With rev-vdW-DF2, we obtain for triclinic BiAs7O12 (P1) a calculated minimum direct band gap of 2.532 eV. Calculations on tetragonal ordered Mg1.5Hg0.5Ag (P4/mmm) with r²SCAN yield a theoretical density of 7.234 g cm⁻³, a mean NN distance of 2.879 angstrom, a lattice constant a of 3.335 angstrom, a unit cell dimension c of 10.10 angstrom and a mean Hg-site bond distance (CN = 8) of 2.967 angstrom. With PBEsol, we obtain for orthorhombic iridium monosilicide (+4.5% [010] uniaxial strain, lateral dimensions fixed) a calculated band gap of 0.0 eV. Calculations on orthorhombic MnFe3C4 (Pmm2) with HISS yield a DOS near E_F (about ±0.2 eV) of 0.166 states/eV per atom. With HSE06, we obtain for orthorhombic BaNiPb2 (Cmcm) (ε_[100] = -0.5%, uniaxial) a DOS near E_F (about ±0.2 eV) of 0.509 states/eV per atom, a total energy per atom referenced to zero strain of 0.094 meV per atom and an axial stress under uniaxial loading (tensile positive) of -0.281 GPa. Measurements on KUCuS3 (Cmcm) find a = 3.971, b = 13.894, c = 10.29 Å (293 K, diffraction, on the paper's own axes). With PBEsol, we obtain for KUCuS3 (Cmcm) a lattice constant a of 3.880 angstrom, a lattice constant b of 13.88 angstrom, a unit cell dimension c of 10.11 angstrom, a theoretical density of 5.331 g cm⁻³, a mean NN distance of 2.504 angstrom and a shortest center-to-vertex distance in the Cu coordination polyhedron of 2.278 angstrom. Calculations on α-PbO (P4/nmm) (+2% uniaxial strain along [100]) with r2SCAN+rVV10 yield a reciprocal of the direction-averaged inverse hole effective mass of 1.806 m_e, a total energy per atom referenced to zero strain of 0.044 meV per atom and an axial stress under uniaxial loading (tensile positive) of 0.043 GPa. Calculations on trigonal Ca3Mg6Sb2PAs3 (P31m) with PBEsol yield a V/N of 24 Å3/atom. With PBEsol, we obtain for rhombohedral LaCuAl4Ge2 (R-3m) a DOS near E_F (about ±0.2 eV) of 0.199 states/eV per atom, a polycrystalline shear modulus in the Voigt-Reuss-Hill approximation of 54.02 GPa, an E_VRH of 133.9 GPa, an elastic stiffness constant C11 of 163.1 GPa, an elastic stiffness constant C12 of 47.69 GPa and an elastic stiffness constant C13 of 48.17 GPa. Calculations on orthorhombic ScTeCl (Pmmn) with optPBE-vdW (remark: doubtful) yield a reciprocal of the direction-averaged inverse hole effective mass of 0.345 m_e. Calculations on BaMoSe3 (P63/mmc) (at 2 GPa) with r²SCAN yield a V/N of 25 Å3/atom. With r²SCAN, we obtain for ScInO3 (Pmn21) (remark: doubtful) a reciprocal of the direction-averaged inverse hole effective mass of 2.666 m_e. Calculations on fcc argon (Fm-3m) with r2SCAN+D3(BJ) yield a V/N of 37 Å3/atom. Measurements on unstrained PuRh3 (Pm-3m) find a volume of 16.51 Å³/atom (diffraction). Calculations on PuRh3 (Pm-3m) (+3.6% biaxial strain in the (111) plane) with PET-OMat-S (machine-learned potential) yield a V/N of 17 Å3/atom. With HSEsol, we obtain for tetragonal Ta2Mo3 (I4/mmm) (remark: without LO-TO splitting) a highest-frequency Γ mode without LO–TO splitting of 278 cm^-1. With MACE-MPA-0+D3(BJ) (machine-learned potential), we obtain for orthorhombic BaLuAgS3 (Cmcm) ((001) plane strained biaxially by +1%) a total energy per atom referenced to zero strain of 1.771 meV per atom and a mean in-plane stress σ_∥ (positive = tensile) of 1.211 GPa. With r²SCAN, we obtain for tetragonal PbPdBN (P4/nmm) a calculated band gap of 0.0 eV. With r²SCAN, we obtain for hexagonal HfFeAs (P-62m) (remark: not the ground state; doubtful) a formation energy of -0.7 eV/atom. Calculations on orthorhombic AlCo (Pnma) with HISS yield a DOS near E_F (about ±0.2 eV) of 0.342 states/eV per atom. With MACE-MPA-0 (machine-learned potential), we obtain for trigonal ordered Pt2AuSe1.5S1.5 (P3m1) an elastic stiffness constant C44 of 2.11 GPa and a ν_VRH of 0.427. Experiment gives unstrained InGaS3 (P61) a band gap of 2.73 eV (imaging spectroscopic ellipsometry). With HSE06, we obtain for InGaS3 (P61) (+2% biaxial strain in the (0001) plane) a calculated band gap of 3.2 eV. With HSE06, we obtain for ZrV2Se4Te2 (P3m1) (spins alternating (10-10) planes) a largest single-site spin moment (m_max) of 1.658 Bohr magnetons. Calculations on tetragonal In5AlP2As4 (P4mm) (+2% [110] uniaxial strain, lateral dimensions fixed) with r²SCAN yield a DOS near E_F (about ±0.4 eV) of 0.425 states/eV per atom. Calculations on hexagonal Zr2CuAs2 (P63/mmc) with HSE06 yield a calculated band gap of 0.0 eV. Calculations on C6H16O14 (P-1) (at 0.5 GPa) with rVV10 yield a reciprocal of the direction-averaged inverse hole effective mass of 1.868 m_e. With PBEsol+SOC, we obtain for orthorhombic ordered Cd0.5Zn0.5Se (Amm2) a DOS near E_F (about ±0.2 eV) of 0.144 states/eV per atom. With PBEsol, we obtain for Ba3Si4 (Immm) (on the lattice of Ba3Ge4) a DOS near E_F (about ±0.2 eV) of 0.590 states/eV per atom. Calculations on trigonal Ta2HfGe3C6 (P3m1) with PBEsol yield a DOS near E_F (about ±0.4 eV) of 0.302 states/eV per atom, a polycrystalline shear modulus in the Voigt-Reuss-Hill approximation of 69.07 GPa, an E_VRH of 183.6 GPa, an elastic stiffness constant C11 of 315.9 GPa, an elastic stiffness constant C12 of 104.9 GPa and an elastic stiffness constant C13 of 108.0 GPa. Calculations on tetragonal NbCoSe2 (P-4m2) ((001) plane strained biaxially by +3.6%, remaining dimensions unchanged) with rVV10 yield a mean NN distance of 2.555 angstrom, a shortest center-to-vertex distance in the Se coordination polyhedron of 2.555 angstrom and a distance from Se to its farthest first-shell neighbor of 2.555 angstrom. Calculations on triclinic ordered Al0.5In0.25Ga0.25Se0.5S0.5 (P1) with rev-vdW-DF2 (remark: doubtful: it relaxed to a cell whose proportions differ from the given one's by over 8%) yield a V/N of 24 Å3/atom. Calculations on tetragonal TiVO4 (I-4m2) with PBEsol yield a formation energy of -2.8 eV/atom. Calculations on trigonal IrSeF (P3m1) (in the unit cell of IrSF) with PET-MAD-S 1.6+D3(BJ) (machine-learned potential) yield a bulk elastic modulus of 94 GPa.